Simulation summary

In experiments on SrSnO3 (Pnma), the volume is 13.07 Å³/atom (diffraction). When strontium stannate (#74) is calculated with HSE, the cell volume per atom is 13 Å³/atom.
When Ga$_{2}$SeS (#8) is calculated with r2SCAN+D3(BJ), the cell volume per atom is 23 Å³/atom.
We ran GGA-PBEsol on Rh$_{8}$Cu (#139) (external pressure of 16 GPa) and found that its cell volume per atom is 13 Å³/atom.
We ran HSE on HfWTi$_{2}$Si$_{4}$ (#25) and found that its cell volume per atom is 15 Å³/atom.
When zirconium titanate (#12) is calculated with r²SCAN, the cell volume per atom is 13 Å³/atom.
When YScAu2Pb2 (P3m1) is calculated with MS-PBEl, the cell volume per atom is 24 Å³/atom.
Experiment gives PtSe2 (P-3m1) a volume of 20.18 Å³/atom (diffraction). When 1T-PtSe2 (P-3m1) is calculated with LDA, the cell volume per atom is 20 Å³/atom.
When WPd12 (Im-3) is calculated with GFN1-xTB (tight binding), the cell volume per atom is 16 Å³/atom.